First-principles data

MACE-MPA-0+D3(BJ) (machine-learned potential) gives CdHgS2 (Pmn21, orthorhombic) a volume per atom of 25.7 Å^3/atom.
DFT (PBEsol) gives Ti2PdZn (P4/mmm, tetragonal) a DOS near EF (about ±0.2 eV) of 1.054 states/eV per atom and a ⟨vF⟩ of 2.653 10⁵ m/s.
MACE-MPA-0 (machine-learned potential) predicts that ScInO3 (R3c, rhombohedral) (+1% (10-10) biaxial strain) (remark: without LO-TO splitting) has a highest Γ-point phonon frequency of 597 cm-1.
DFT (PBEsol) gives LiReSbBi (I4/mmm) (remark: doubtful) a maximum local spin moment of 0.147 μ_B.
DFT (PBE) predicts that Al4P3As (R3m) has a hole effective mass (harmonic mean over directions) of 0.340 m_e, a VRH shear modulus G of 45.25 GPa, a Hill-averaged Young's modulus of 113.9 GPa, a C11 of 147.5 GPa and a C12 of 48.88 GPa.
PBE+D3(BJ) predicts that SbBP2 (P-3m1, trigonal) has a DOS near EF (about ±0.2 eV) of 0.279 states/eV per atom.
In the lab, Ba2ScSbO6 (Fm-3m) shows a band gap of 4.2 eV (powder, diffuse reflectance). DFT (PBE) gives Ba2ScSbO6 (P4/mmm, tetragonal) a theoretical electronic band gap of 0.67 eV.
DFT-LDA gives ScAlN2 (Fd-3m, cubic) an E − E(P4/mmm ordering) of -105.8 meV per atom.
DFT (PBE) predicts that FeMnB (Fmmm, orthorhombic) (remark: doubtful) has a cell length c of 7.181 angstrom.
GFN1-xTB (tight binding) gives In2PAs (R3m, rhombohedral) (remark: without LO-TO splitting) a highest Γ-point phonon frequency of 340 cm-1.
DFT (PBEsol) gives Na4IrO4 (I4/m, tetragonal) (5 GPa) (remark: without LO-TO splitting) a highest Γ-point phonon frequency of 732 cm-1.
When unstrained InSe (phase not stated) is measured, the density is 5.55 g/cm³. r2SCAN meta-GGA predicts that indium monoselenide (I4/mcm, tetragonal) (-3% uniaxial deformation along [001]) has an a of 8.220 angstrom, a cell length c of 6.618 angstrom, a mass density of 5.757 g/cm3, a mean distance to the closest neighbouring atom of 2.785 angstrom, a d_min(In–first shell) of 2.611 angstrom and a distance from In to its farthest first-shell neighbor of 3.460 angstrom.